DFT results

iron tetrafluoride (Cmmm, #65)
functional: LC-ωPBE
remark: not the ground state
computed band gap: 8.2 eV

Rb<sub>2</sub>Au<sub>2</sub>Se<sub>3</sub>S (Amm2, #38)
functional: HSE06
computed smallest direct gap: 2.267 eV

D022 VPt<sub>3</sub>, +3% equibiaxial strain in (100)
functional: MEAM (force field)
volume: 15 Å³/atom
lab value: unstrained VPt3 (I4/mmm): volume = 14.36 Å³/atom (diffraction)

TiTa<sub>2</sub>Mo<sub>3</sub> (Cmm2, #35)
functional: SOGGA
formation energy: 0.0 eV/atom

MgCd<sub>3</sub>HgO<sub>5</sub> (P1, #1)
functional: GGA-PBEsol
bulk modulus: 105 GPa

Hg2Zn3Se4Te (R3m)
functional: r2SCAN+D3(BJ)
remark: doubtful: the gap is so narrow that the bands may be inverted
hole mass (harmonic mean over directions): 0.104 m_e

SrSn<sub>4</sub> (I4/mmm, #139)
functional: GGA-PBEsol
density of states within about 0.2 eV of the Fermi level: 0.466 states/eV per atom
shear modulus (Hill average): 6.36 GPa
Young's modulus (Hill average): 18.17 GPa
elastic constant C11: 64.34 GPa
elastic constant C12: 48.28 GPa
elastic constant C13: 26.48 GPa

Ta<sub>3</sub>Al<sub>2</sub>Si<sub>4</sub> (C2, #5)
functional: HSE06
computed band gap: 0.0 eV

TiB<sub>3</sub>N<sub>4</sub> (Pm, #6)
functional: LDA
volume: 8 Å³/atom

AgHg<sub>2</sub>InS<sub>4</sub> (I-42m, #121)
functional: BEEF-vdW
volume: 27 Å³/atom

Mg<sub>2</sub>Hg<sub>2</sub>ZnS<sub>5</sub> (I-4m2, #119)
functional: MACE-MPA-0 (machine-learned potential)
bulk modulus: 55 GPa

SrZnCdF<sub>6</sub> (P312, #149)
functional: LDA (VWN)
computed band gap: 4.0 eV

RbZnAs (P6<sub>3</sub>/mmc, #194)
functional: r2SCAN+D3(BJ)
mean electron effective mass: 0.09 m_e

HgCd<sub>3</sub>STe<sub>3</sub> (P3m1, #156)
functional: HSE06
formation energy: -0.5 eV/atom

CrB-type YCo
functional: r2SCAN+SOC
volume: 20 Å³/atom

TaPd (P4/mmm)
functional: LDA
formation energy: -0.3 eV/atom